DFT results

Task: estimate the DFT-PBEsol result for the NiAsP(010) surface [Pca21, no. 29] (5.6 Å thick).
Answer: WF 4.6 eV

Q: What does DFT-PBE give for the CuAl2-type NiTa2(101) surface (7.7 Å thick)?
A: The WF is 4.3 eV.

Task: estimate the DFT (r2SCAN) result for the (110) surface of TiNbRu2 [P4/mmm] (6.5 Å film).
Answer: WF 4.6 eV

Q: What does DFT-PBEsol give for the CoFe2Mn2(100) surface [C2/m, no. 12] (11.5 Å thick)?
A: The WF is 4.2 eV.

Task: estimate the DFT (r2SCAN) result for the Al4Cu(001) surface [Immm, no. 71] (21.1 Å thick).
Answer: WF 4.0 eV

Q: What does DFT-PBEsol give for a (110)-cut slab of AgLi (approximately 13 Å thick, with Hf on the outermost Li sites)?
A: The WF is 3.9 eV.

Q: What does optB88-vdW give for the Al4Co(001) surface [I4/m, no. 87] (7.5 Å thick)?
A: The WF is 4.0 eV.

Q: What does PBE+D4 give for the (100) surface of γ-P3N5 [Imm2] (3.9 Å film)?
A: The WF is 5.2 eV.

Q: What does AM05 give for the C16 CuAl2(100) surface (11.9 Å thick)?
A: The WF is 4.2 eV.

Task: estimate the PBE+rVV10L result for a (110)-cut slab of AlPt (approximately 13 Å thick, with Mn on the outermost Al sites).
Answer: WF 4.7 eV

Task: estimate the BLYP result for a two-dimensional (2D) nanosheet of CuSnO2 (remark: doubtful).
Answer: WF 5.0 eV

Task: estimate the rev-vdW-DF2 result for the (111) surface of Ag [Fm-3m] (14.0 Å film).
Answer: WF 4.7 eV
When the (111) surface of Ag (Fm-3m) is measured, the work function is 4.72 eV (fcc, (111) face, photoelectric measurement).

Task: estimate the PBE+D3(BJ) result for a two-dimensional (2D) nanosheet of ScSbSe2Te [R3m, no. 160] (2-layer) (remark: doubtful).
Answer: WF 5.5 eV

Q: What does DFT-PBE give for a sheet of HfSn2Te5Se (remark: doubtful)?
A: The WF is 5.1 eV.

Task: estimate the DFT-PBEsol result for the (001) surface of orthorhombic PtSi [Pnma] (8.9 Å film).
Answer: WF 4.9 eV
As measured, PtSi (Pnma) has a work function of 5.4 eV (approximate mid-value of reported values).

Q: What does DFT-PBE give for the BiKO3(11-20) surface [R-3c, no. 167] (12.1 Å thick)?
A: The WF is 6.3 eV.

Q: What does DFT (r2SCAN) give for the NiRu(10-10) surface [R-3m, no. 166] (3.7 Å thick)?
A: The WF is 4.7 eV.

Q: What does DFT-PBEsol give for the Al6NbTa(010) surface [C2/m, no. 12] (7.7 Å thick)?
A: The WF is 4.4 eV.

Task: estimate the DFT-PBEsol result for a (100) film of WMoSi4 (about 8 Å thick ({001} on the underlying tetragonal axes), with Ge for the outermost Si).
Answer: WF 4.5 eV

Task: estimate the DFT-PBE result for the BiSb(010) surface [P21/m, no. 11] (8.9 Å thick).
Answer: WF 4.1 eV

Q: What does DFT-PBE give for the CuCoSbAs(11-20) surface [P3m1, no. 156] (5.7 Å thick)?
A: The WF is 4.4 eV.

Task: estimate the DFT-PBE result for the Ta2Si(101) surface [I4/mcm, no. 140] (9.7 Å thick).
Answer: WF 4.0 eV

Q: What does DFT (r2SCAN) give for the PdTiSi2(010) surface [Pmn21, no. 31] (11.4 Å thick)?
A: The WF is 4.6 eV.

Q: What does DFT-PBEsol give for the HfScSi(10-10) surface [P63/mmc, no. 194] (16.1 Å thick)?
A: The WF is 3.4 eV.